Computed values

At the r²SCAN level, a (110) slab of Be4ErIr (space group F-43m) shows a vacuum work function of 3.75 eV. At the r²SCAN level, the (101) surface of LaSiSb (space group Cmcm) shows a vacuum work function of 3.53 eV. According to r²SCAN, a (211) slab of AlCa3O (space group Pm-3m) has a vacuum work function of 2.81 eV. According to r²SCAN+rVV10, a (10-12) slab of Si2Te3 (space group P-31m) has a vacuum work function of 4.44 eV. At the r²SCAN level, the (211) surface of cubic ReO3 (space group Pm-3m) shows a vacuum work function of 5.84 eV. In experiments on ReO3 (Pm-3m), the work function is 6.75 eV (film, polycrystalline). At the r²SCAN+rVV10 level, a (100) slab of IrTe2 (space group Pa-3) shows a vacuum work function of 4.64 eV. Experiment gives IrTe2 (P-3m1) a work function of 5.3 eV (single crystal, (001) face, 298 K, photoemission secondary-electron edge). According to r²SCAN, a (011) slab of Hf2O (space group Pnnm) has a vacuum work function of 3.86 eV. At the r²SCAN level, a (01-11) slab of ScSe2Tb (space group P-3m1) shows a vacuum work function of 2.79 eV. According to r²SCAN, a (101) slab of C2Mo3 (space group Pnnm) has a vacuum work function of 4.00 eV. At the r²SCAN level, a (210) slab of IrNiSi (space group F-43m) (nonmagnetic calculation) shows a vacuum work function of 5.09 eV. At the r²SCAN level, a (111) slab of Mn5Pt7 (space group Pmmm) shows a vacuum work function of 4.58 eV. At the r²SCAN level, the (01-12) surface of V2C (space group P-3m1) shows a vacuum work function of 3.99 eV. According to r²SCAN, a (310) slab of CaDy2N6Ta2W (space group Cmcm) has a vacuum work function of 3.05 eV. According to r²SCAN, a (20-1) slab of ReZr8 (space group C2/m) has a vacuum work function of 3.43 eV. At the r²SCAN level, a (121) slab of Au2MgO4 (space group I4_1/a) shows a vacuum work function of 6.36 eV. According to r²SCAN, a (10-12) slab of Ga2Li (space group P6_3/mmc) has a vacuum work function of 3.96 eV. According to r²SCAN, a (211) slab of Be4Cu3Rh (space group Im-3m) has a vacuum work function of 4.80 eV. According to r²SCAN, the (100) surface of RuPtAl2 (space group P21) has a vacuum work function of 4.86 eV. At the r²SCAN level, a (101) slab of B2NbTa2 (space group Cmmm) shows a vacuum work function of 4.30 eV. According to r²SCAN, the (11-20) surface of Ta5Ga3C (space group P63/mcm) has a vacuum work function of 4.73 eV. At the r²SCAN level, a (110) slab of CuPd3Zn5 (space group C2/m) (alternative slab cut) shows a vacuum work function of 4.73 eV. At the r²SCAN level, a (110) slab of AlPdSi (space group F-43m) shows a vacuum work function of 4.80 eV. According to r²SCAN, a (11-20) slab of Au2NaTl (space group P6_3/mmc) has a vacuum work function of 3.62 eV. At the r²SCAN level, a (103) slab of Ag2BaLaO4 (space group P4/mmm) shows a vacuum work function of 2.53 eV.